First-principles data

Task: estimate the HSE result for Ag2ZnGeS2Se2 (Fmm2).
Answer: volume 23 Å^3/atom

Task: estimate the MACE-MPA-0 (machine-learned potential) result for TaRuCoGa (P-43m).
Answer: volume 14 Å^3/atom

Q: What does rVV10 give for V2ReS4Se2 (P3m1)?
A: The volume is 19 Å^3/atom.

Q: What does GGA-PBEsol give for ordered Mg0.5Hg0.5Se (Cm)?
A: The volume is 28 Å^3/atom.

Task: estimate the MACE-MPA-0 (machine-learned potential) result for Pb2TcO4 (I4/mmm).
Answer: volume 14 Å^3/atom

Experiment gives C24H12Cl4N4O2S8 (P-1) at ambient pressure a volume of 13.26 Å³/atom (293 K, diffraction).
Q: What does r²SCAN+D3(BJ) give for C24H12Cl4N4O2S8 (P-1) (at 3 gigapascals)?
A: The volume is 11 Å^3/atom.

Experimentally, NaHg (Cmcm) at ambient pressure has a volume of 25.26 Å³/atom (diffraction).
Q: What does GGA-PBEsol give for NaHg (Pmma) (p = 4 GPa, initial space group Pmma)?
A: The volume is 21 Å^3/atom.

Task: estimate the r²SCAN+D3(BJ) result for AgH4WNTe4 (I-4).
Answer: volume 22 Å^3/atom

Q: What does MACE-MPA-0 (machine-learned potential) give for Pb2TiSnO6 (Fm-3m)?
A: The volume is 13 Å^3/atom.

Task: estimate the LDA result for SrCu2SiSe4 (I222).
Answer: volume 22 Å^3/atom

Task: estimate the r²SCAN result for TiIn2AlO6 (R3) (+1% biaxial strain in the (0001) plane).
Answer: volume 11 Å^3/atom

Q: What does r²SCAN give for In4Al2NAs5 (P3m1) ((0001) in-plane biaxial strain of -3%)?
A: The volume is 23 Å^3/atom.

Q: What does LDA give for Sn5Ge2Si3 (R3m)?
A: The volume is 27 Å^3/atom.

When Bi2S3 (Pnma) is measured, the volume is 25.35 Å³/atom (diffraction).
Task: estimate the r²SCAN result for bismuth trisulfide (Bi2S3) (Pccn).
Answer: volume 29 Å^3/atom

Q: What does LDA give for Fe3SnSe2 (P63/mmc)?
A: The volume is 17 Å^3/atom.

Task: estimate the PET-OMAD-S (machine-learned potential) result for Ti3Ru4Ge4 (Immm).
Answer: volume 15 Å^3/atom